1. trirutile MgTa2O6, compare: structure: PBEsol GGA-PBEsol bandgap E_g 2.93 eV [measured: band gap 4.28 eV (absorption edge in optical transmission)]
2. Sc2RhIr4AlB2 (P4/mbm), compare: elements: PBEsol GGA-PBEsol bandgap E_g 0.00 eV
3. LiRuIn2 (Fm-3m), compare: mixture: PBEsol GGA-PBEsol bandgap E_g 0.00 eV
4. PbF2 (P4/nmm), compare: structure: PBEsol GGA-PBEsol bandgap E_g 3.88 eV [measured: PbF2 (Fm-3m): band gap 5.84 eV (298 K, reflectance)]
5. RbBiO3 (P3), compare: structure: PBEsol GGA-PBEsol bandgap E_g 0.89 eV
6. BePt(CN)2 (R3m), compare: mixture: PBEsol GGA-PBEsol bandgap E_g 0.45 eV
7. Cu2MgO4 (Fd-3m), compare: mixture: PBEsol GGA-PBEsol bandgap E_g 0.00 eV
8. Cs4SrCl6 (R-3c), compare: mixture: PBEsol GGA-PBEsol bandgap E_g 5.03 eV
9. PbMnO3 (R-3m), compare: structure: PBEsol GGA-PBEsol bandgap E_g 0.88 eV
10. TiTa8Te (P4/nmm), compare: mixture: PBEsol GGA-PBEsol bandgap E_g 0.00 eV
11. Ti2MoSi6 (C222), compare: mixture: PBEsol GGA-PBEsol bandgap E_g 0.00 eV
12. ScPdAs (P-62m), compare: structure: PBEsol GGA-PBEsol bandgap E_g 0.00 eV